Simulation summary

Crystal	Space group	Case	Theory	Remark	Result	expt.
RhCuAl2	P4mm	-1% biaxial strain in the (001) plane	GGA-PBE	-	lattice constant a 3.227 Å; lattice constant c 5.321 Å; density 6.605 g/cm³; mean distance to the nearest neighbour 2.519 Å; shortest distance from Cu to its first shell of neighbours 2.516 Å; longest distance from Cu to its first shell of neighbours 2.774 Å	-
potassium tantalum niobium oxide K₃Ta₂NbO₉	P3̄m1, trigonal	-	GGA-PBE	-	lattice constant a 5.696 Å; lattice constant c 6.976 Å; density 6.066 g/cm³; mean distance to the nearest neighbour 2.180 Å	-
Mg-La-Ni compound MgLa₄Ni	F4̄3m, cubic	-	GGA-PBE	-	lattice constant a 14.29 Å	-
zirconium titanium nickel silicide ZrTi₂NiSi₄	Pm, monoclinic	-	GGA-PBE	-	lattice constant a 5.131 Å; lattice constant b 3.707 Å; lattice constant c 6.338 Å; density 4.963 g/cm³; mean distance to the nearest neighbour 2.469 Å; β of the conventional cell 96.43 °	-
hafnium carbide Hf₆C₅	C2/m, monoclinic	-	GGA-PBEsol	-	lattice constant a 5.659 Å; lattice constant b 9.782 Å; lattice constant c 5.663 Å; density 12.71 g/cm³; mean distance to the nearest neighbour 2.237 Å; β of the conventional cell 109.5 °	-
Fe-Co-Pt-Ni compound Fe₆Co₆PtNi	P4mm, tetragonal	-	GGA-PBE	-	lattice constant a 2.853 Å; lattice constant c 20.29 Å; density 9.477 g/cm³; mean distance to the nearest neighbour 2.455 Å; shortest distance from Pt to its first shell of neighbours 2.662 Å; longest distance from Pt to its first shell of neighbours 3.055 Å	-
W2Mo2S3Se5	Pm	-	PBE+D3(BJ)	-	lattice constant a 5.588 Å; lattice constant b 3.231 Å; lattice constant c 12.57 Å; density 7.689 g/cm³; mean distance to the nearest neighbour 2.455 Å; β of the conventional cell 90.41 °	-
ordered SrHf₀.₅Ti₀.₅O₃	Pmm2, orthorhombic	-	GGA-PBEsol	-	lattice constant a 4.022 Å; lattice constant b 7.947 Å; lattice constant c 4.079 Å; density 6.338 g/cm³; mean distance to the nearest neighbour 2.087 Å	-
gadolinium cobalt carbide Gd₃Co₃C	Fd3̄m, cubic	-	PBE+U	-	lattice constant a 12.69 Å	-
Ta2WMoSe8	Pmm2	+3.6% biaxial strain in the (010) plane	PBE+D3(BJ)	-	lattice constant a 3.472 Å; lattice constant b 12.45 Å; lattice constant c 6.024 Å; density 8.123 g/cm³; mean distance to the nearest neighbour 2.575 Å; shortest distance from Ta to its first shell of neighbours 2.596 Å	-
CdZn3O4	Cm	+1% uniaxial strain along [100]	GGA-PBE	-	lattice constant a 12.50 Å; lattice constant b 3.353 Å; lattice constant c 5.862 Å; density 5.720 g/cm³; mean distance to the nearest neighbour 2.028 Å; shortest distance from Zn to its first shell of neighbours 1.980 Å	-
sodium lanthanum hafnium oxide NaLaHf₂O₆	I4̄2m, tetragonal	+2% biaxial strain in the (110) plane	r²SCAN	-	lattice constant a 5.680 Å; lattice constant c 8.405 Å; density 7.535 g/cm³; mean distance to the nearest neighbour 2.173 Å; shortest distance from O to its first shell of neighbours 2.051 Å; longest distance from O to its first shell of neighbours 2.115 Å	-
lanthanum bismuth copper sulfide LaBiCuS₄	I4mm, tetragonal	at 15 GPa	GGA-PBEsol	-	lattice constant a 4.081 Å; lattice constant c 15.03 Å; density 7.158 g/cm³; mean distance to the nearest neighbour 2.417 Å; mean distance from the Bi site to its 9 nearest neighbours 2.863 Å	-
Ti₂TaVGe₂Si₆	C2, monoclinic	-1% uniaxial strain along [010]	GGA-PBEsol	-	lattice constant a 8.564 Å; lattice constant b 8.150 Å; lattice constant c 4.770 Å; density 6.398 g/cm³; mean distance to the nearest neighbour 2.524 Å; shortest distance from Si to its first shell of neighbours 2.491 Å	-
zirconium titanium vanadium silicide Zr₂TiVSi₄	Pmm2, orthorhombic	-	r²SCAN	-	lattice constant a 3.618 Å; lattice constant b 7.427 Å; lattice constant c 4.838 Å; density 5.027 g/cm³; mean distance to the nearest neighbour 2.569 Å; shortest distance from V to its first shell of neighbours 2.496 Å	-
barium hafnium titanium oxide Ba₃HfTi₂O₉	Pmm2, orthorhombic	-1.6% uniaxial strain along [010]	r²SCAN	-	lattice constant a 4.077 Å; lattice constant b 11.88 Å; lattice constant c 4.157 Å; density 6.849 g/cm³; mean distance to the nearest neighbour 2.118 Å; shortest distance from O to its first shell of neighbours 1.831 Å	-
Mn3Fe3Sn2N2	P-4m2	-	GGA-PBE	-	lattice constant a 3.909 Å; lattice constant c 7.844 Å; density 8.280 g/cm³; mean distance to the nearest neighbour 2.116 Å; shortest distance from Fe to its first shell of neighbours 1.955 Å; longest distance from Fe to its first shell of neighbours 1.956 Å	-
In-Sn compound InSn₅	F222, orthorhombic	+1% biaxial strain in the (001) plane	GGA-PBE	-	lattice constant a 3.260 Å; lattice constant b 8.440 Å; lattice constant c 25.01 Å; density 6.839 g/cm³; mean distance to the nearest neighbour 3.067 Å; shortest distance from In to its first shell of neighbours 3.081 Å	-
copper cadmium hafnium oxide Cu₂CdHfO₄	C2/m, monoclinic	+1% biaxial strain in the (001) plane	GGA-PBE	-	lattice constant a 11.96 Å; lattice constant b 3.341 Å; lattice constant c 6.064 Å; density 6.787 g/cm³; mean distance to the nearest neighbour 1.940 Å; shortest distance from Hf to its first shell of neighbours 2.086 Å	-
lanthanum niobium oxide La₃NbO₇	Cmcm, orthorhombic	-2.4% uniaxial strain along [100]	r²SCAN	-	lattice constant a 10.91 Å; lattice constant b 7.633 Å; lattice constant c 7.847 Å; density 6.315 g/cm³; mean distance to the nearest neighbour 2.155 Å; shortest distance from O to its first shell of neighbours 1.985 Å	La3NbO7 (Cmcm): a = 11.176, b = 7.639, c = 7.761 Å (polycrystal, X-ray diffraction, on the paper's own axes)
strontium titanium ruthenium oxide Sr₃TiRu₂O₉	Cmmm, orthorhombic	+0.75% uniaxial strain along [100]	GGA-PBE	-	lattice constant a 5.627 Å; lattice constant b 16.72 Å; lattice constant c 3.957 Å; density 5.859 g/cm³; mean distance to the nearest neighbour 2.130 Å; shortest distance from Ru to its first shell of neighbours 1.979 Å	-
La-Pb compound La₅Pb₃	P6₃/mcm, hexagonal	+1.2% biaxial strain in the (0001) plane	r²SCAN	-	lattice constant a 9.700 Å; lattice constant c 7.060 Å; density 7.597 g/cm³; mean distance to the nearest neighbour 3.353 Å; shortest distance from La to its first shell of neighbours 3.311 Å; longest distance from La to its first shell of neighbours 4.249 Å	-
Ru5Ni	P-6m2	-	GGA-PBE	-	lattice constant a 2.705 Å; lattice constant c 12.67 Å; density 11.66 g/cm³; mean distance to the nearest neighbour 2.612 Å	-
PtNi3Si4	Cmc21	-1.6% uniaxial strain along [010]	GGA-PBE	-	lattice constant a 6.879 Å; lattice constant b 11.35 Å; lattice constant c 5.325 Å; density 7.728 g/cm³; mean distance to the nearest neighbour 2.320 Å; shortest distance from Ni to its first shell of neighbours 2.303 Å	-
MnP-type PtGe	Pnma	+1.6% biaxial strain in the (001) plane	r²SCAN	-	lattice constant a 5.869 Å; lattice constant b 3.777 Å; lattice constant c 6.016 Å; density 13.33 g/cm³; mean distance to the nearest neighbour 2.490 Å; shortest distance from Ge to its first shell of neighbours 2.490 Å	PtGe (Pnma): a = 5.719, b = 3.697, c = 6.084 Å (diffraction, on the paper's own axes)
ordered InSe₀.₇₅S₀.₂₅	P3m1, trigonal	-1.5% biaxial strain in the (0001) plane	PBE+D3(BJ)	-	lattice constant a 3.923 Å; lattice constant c 16.72 Å; density 5.427 g/cm³; mean distance to the nearest neighbour 2.610 Å; shortest distance from Se to its first shell of neighbours 2.631 Å; longest distance from Se to its first shell of neighbours 2.634 Å	-
rubidium manganese fluoride Rb₃MnF₇	P4/mbm, tetragonal	-	PBE+U	-	lattice constant a 8.216 Å; lattice constant c 5.988 Å	a = 8.05, c = 5.89 Å (diffraction)
Ba2ZrTiO6	P4/mmm	-1% uniaxial strain along [001]	r²SCAN	-	lattice constant a 5.798 Å; lattice constant c 4.086 Å; density 6.163 g/cm³; mean distance to the nearest neighbour 2.184 Å; shortest distance from Ba to its first shell of neighbours 2.895 Å; longest distance from Ba to its first shell of neighbours 2.899 Å	-
ordered Mg₀.₂₅Hg₀.₅Zn₀.₂₅O	Pmmm, orthorhombic	at 16 GPa	r²SCAN	-	lattice constant a 3.203 Å; lattice constant b 4.491 Å; lattice constant c 6.390 Å; density 10.02 g/cm³; mean distance to the nearest neighbour 2.244 Å; shortest distance from Mg to its first shell of neighbours 2.240 Å	-
Fe-Co-Mn compound Fe₂CoMn	R3m, rhombohedral	-0.5% biaxial strain in the (0001) plane	GGA-PBE	doubtful	lattice constant a 2.473 Å; lattice constant c 24.48 Å; density 8.668 g/cm³; mean distance to the nearest neighbour 2.454 Å; shortest distance from Mn to its first shell of neighbours 2.435 Å; longest distance from Mn to its first shell of neighbours 2.486 Å	-
SiO₂ (silicon(IV) oxide)	Ima2, orthorhombic	+1% biaxial strain in the (001) plane	GGA-PBEsol	doubtful	lattice constant a 10.09 Å; lattice constant b 8.602 Å; lattice constant c 5.119 Å	-
Ca2TiTaO6	P4/mmm	at 12 GPa	GGA-PBEsol	-	lattice constant a 3.854 Å; lattice constant c 7.709 Å; density 5.872 g/cm³; mean distance to the nearest neighbour 2.050 Å	-